Calculated properties

Crystal  Space group  Functional  Mean atomic volume [Å^3/atom]  experimental value
BaGe2Sn  No. 63  revPBE+D3(BJ)  27.2  -
GeO16PbSi4Sn2  No. 8  DFT-PBEsol  9.8  -
wurtzite CdTe  -  bond-order (force field)  34.1  CdTe (F-43m): volume 34.01 Å³/atom (diffraction)
Au7Cs3RbSn2  No. 160  PET-OMat-S (machine-learned potential)  32.7  -
Cu2S2Sr  No. 139  r2SCAN+D3(BJ)-ATM  17.5  -
B2 PdCu  Pm-3m  DFT-PBEsol  13.0  volume 13.34 Å³/atom (diffraction)
Al2As5GaIn2  No. 8  DFT-PBE  25.8  -
O5PTa  No. 129  DFT-PBEsol  12.0  O5PTa (P21/c): volume 14.08 Å³/atom (diffraction)
L12 Au3Pt  -  SevenNet-l3i5 (machine-learned potential)  17.3  -
InN4Sc2Y  No. 12  MACE-MPA-0 (machine-learned potential)  12.7  -
Na2Au  I4/mcm  DFT (LDA)  23.1  volume 25.31 Å³/atom (diffraction)
Al2GaInO6  No. 146  DFT-PBE  10.1  -